Simulation summary

formula, space group, observed, functional, volume per atom [Å3/atom]
BaBi2O6, P-31m, -, r2SCAN+rVV10, 17.2
NaCaSb3O9, P-1, -, r²SCAN, 13.8
Bi2UO6, Immm, -, r²SCAN, 13.6
SrPt, Cmcm, -, r2SCAN+rVV10, 25.9
NiPtAl2, Fm-3m, -, r²SCAN, 13.2
Li2MgCl4, Cmmm, -, r²SCAN, 19.6
Th2Rh2In, P4/mbm, -, PBE, 23.1
LiBa2MgSi2, P-4m2, -, PBE, 28.1
cubic SrF2, Fm-3m, volume = 15.54 Å³/atom (diffraction), r2SCAN+U, 16.2
Na3NO4, R3c, -, r²SCAN, 11.1
Y2Be2SiO7, P-421m, volume = 10.50 Å³/atom (diffraction), LDA, 10.1
PaPt2Sn, Fm-3m, -, r²SCAN, 20.2
Re10Ga11Si9, P4, -, r²SCAN, 13.7
PtGeP, P213, -, PBE, 17.5
B2 YPd, -, -, PBE, 21.8
Pb3Mg4TiO12, P1, -, r2SCAN+rVV10, 11.5
LiYO2, Pnma, LiYO2 (P21/c): volume = 12.87 Å³/atom (diffraction), r²SCAN, 12.4
Cs2HgF4, I4/mmm, -, rev-vdW-DF2, 22.6
KBa2VO5, Cc, -, r²SCAN, 17.4
NiRhAl2, Fm-3m, -, PBE, 12.9
AlB2-type BaGa2, P6/mmm, -, PBE, 29.5
LiCo3O6, C2/m, -, r2SCAN+U, 9.9
CsCu3Au6, Cmmm, -, PBE, 23.8
BiO2, P-3m1, "BiO2 (P21/m): volume = 23.80 Å³/atom (298 K, diffraction)", PBE, 20.2